{"compound": "Ru7Pt", "space_group": "P4/mmm", "method": "SevenNet-0 (machine-learned potential)", "remark": "without LO-TO splitting", "highest zone-center phonon frequency [cm⁻¹]": 159}
{"compound": "Ti6N6TeS2", "space_group": "P-31m", "method": "r2SCAN", "remark": "without LO-TO splitting", "highest zone-center phonon frequency [cm⁻¹]": 673}
{"compound": "phenanthrene (C14H10)", "system": "at a pressure of 1.5 GPa", "measured": "C14H10 (P21) at ambient pressure: highest zone-centre phonon = 3088 cm⁻¹ (295 K, Raman scattering)", "method": "r²SCAN+D3(BJ)", "remark": "without LO-TO splitting", "highest zone-center phonon frequency [cm⁻¹]": 3233}
{"compound": "C7H10O5", "space_group": "P21", "system": "at 0.5 GPa", "method": "rVV10", "remark": "without LO-TO splitting", "highest zone-center phonon frequency [cm⁻¹]": 3164}
{"compound": "KInS", "space_group": "Cmcm", "method": "r2SCAN", "remark": "without LO-TO splitting", "highest zone-center phonon frequency [cm⁻¹]": 276}
{"compound": "LiBSe2", "space_group": "I-42d", "method": "PET-OMat-S (machine-learned potential)", "remark": "without LO-TO splitting", "highest zone-center phonon frequency [cm⁻¹]": 587}
{"compound": "AuAlGeSe4", "space_group": "I-4", "method": "LDA", "remark": "without LO-TO splitting", "highest zone-center phonon frequency [cm⁻¹]": 359}
{"compound": "Sc8Sn4TeSe3", "space_group": "R-3m", "method": "PET-OMat-S (machine-learned potential)", "remark": "without LO-TO splitting", "highest zone-center phonon frequency [cm⁻¹]": 244}
{"compound": "Ga2TeSe", "space_group": "P-6m2", "method": "rev-vdW-DF2", "remark": "without LO-TO splitting", "highest zone-center phonon frequency [cm⁻¹]": 284}
{"compound": "ZrCoNi6", "space_group": "P4/mmm", "method": "MACE-MPA-0 (machine-learned potential)", "remark": "without LO-TO splitting", "highest zone-center phonon frequency [cm⁻¹]": 246}
{"compound": "Cu2ZnSiSe2Te2", "space_group": "C2", "method": "PET-OMAD-S+D3(BJ) (machine-learned potential)", "remark": "without LO-TO splitting", "highest zone-center phonon frequency [cm⁻¹]": 388}
{"compound": "C7H12Cl6N6O6", "space_group": "C2", "system": "at a pressure of 2 GPa", "method": "PET-OMat-S+D3(BJ) (machine-learned potential)", "remark": "without LO-TO splitting", "highest zone-center phonon frequency [cm⁻¹]": 3660}
{"compound": "In3Ga5Se5S3", "space_group": "P3m1", "method": "PET-OMat-S+D3(BJ) (machine-learned potential)", "remark": "without LO-TO splitting", "highest zone-center phonon frequency [cm⁻¹]": 308}
{"compound": "NiAu5", "space_group": "P2/m", "method": "MACE-MPA-0 (machine-learned potential)", "remark": "without LO-TO splitting", "highest zone-center phonon frequency [cm⁻¹]": 145}
{"compound": "HfPt2", "space_group": "I4/mmm", "method": "PBEsol", "remark": "without LO-TO splitting", "highest zone-center phonon frequency [cm⁻¹]": 153}
{"compound": "SrLaSn4", "space_group": "P2/m", "method": "WC", "remark": "without LO-TO splitting", "highest zone-center phonon frequency [cm⁻¹]": 149}
{"compound": "Li3GaN2", "space_group": "Ia-3", "system": "-3% biaxial strain in the (110) plane", "method": "PBEsol", "remark": "without LO-TO splitting", "highest zone-center phonon frequency [cm⁻¹]": 787}
{"compound": "ScSnO", "space_group": "P4/nmm", "method": "MACE-MPA-0 (machine-learned potential)", "remark": "without LO-TO splitting", "highest zone-center phonon frequency [cm⁻¹]": 463}
{"compound": "Ge4SeTe3", "space_group": "Pm", "method": "PET-MAD-S 1.6 (machine-learned potential)", "remark": "without LO-TO splitting", "highest zone-center phonon frequency [cm⁻¹]": 174}
{"compound": "BePb3S4", "space_group": "I-42m", "method": "PET-OMAD-S (machine-learned potential)", "remark": "without LO-TO splitting", "highest zone-center phonon frequency [cm⁻¹]": 420}
{"compound": "ScTiNi", "space_group": "Pnma", "method": "PBEsol", "remark": "without LO-TO splitting", "highest zone-center phonon frequency [cm⁻¹]": 275}
{"compound": "FeCo4Ni4", "space_group": "I4/mmm", "method": "PET-OMat-S (machine-learned potential)", "remark": "without LO-TO splitting", "highest zone-center phonon frequency [cm⁻¹]": 268}
{"compound": "Ca3La6BC2Ga3", "space_group": "C2/m", "method": "MACE-MPA-0 (machine-learned potential)", "remark": "without LO-TO splitting", "highest zone-center phonon frequency [cm⁻¹]": 371}
{"compound": "Ni4BGe", "space_group": "P4/mmm", "method": "HSE06", "remark": "without LO-TO splitting", "highest zone-center phonon frequency [cm⁻¹]": 490}
{"compound": "Ir2PtCu", "space_group": "P4/mmm", "method": "SevenNet-l3i5 (machine-learned potential)", "remark": "without LO-TO splitting", "highest zone-center phonon frequency [cm⁻¹]": 247}
{"compound": "MnCdAl2", "space_group": "I4/mmm", "method": "HSE06", "remark": "not the ground state; doubtful; without LO-TO splitting", "highest zone-center phonon frequency [cm⁻¹]": 233}
{"compound": "VMnGaC", "space_group": "P-6m2", "method": "PET-OMat-S (machine-learned potential)", "remark": "without LO-TO splitting", "highest zone-center phonon frequency [cm⁻¹]": 682}
{"compound": "BaSrHf2O6", "space_group": "I-42m", "method": "PBEsol", "remark": "without LO-TO splitting", "highest zone-center phonon frequency [cm⁻¹]": 815}
{"compound": "La2S2Se", "space_group": "R-3m", "method": "r²SCAN+D3(BJ)", "remark": "without LO-TO splitting", "highest zone-center phonon frequency [cm⁻¹]": 242}
{"compound": "ZrTi2Mo", "space_group": "P4/mmm", "method": "PET-MAD-S 1.6 (machine-learned potential)", "remark": "without LO-TO splitting", "highest zone-center phonon frequency [cm⁻¹]": 284}
{"compound": "Cs4KCuO2Se", "space_group": "P4/mmm", "method": "PBEsol", "remark": "without LO-TO splitting", "highest zone-center phonon frequency [cm⁻¹]": 618}
{"compound": "NbMo", "space_group": "Pm-3m", "system": "-3% uniaxial strain along [110]", "method": "optB88-vdW", "remark": "without LO-TO splitting", "highest zone-center phonon frequency [cm⁻¹]": 253}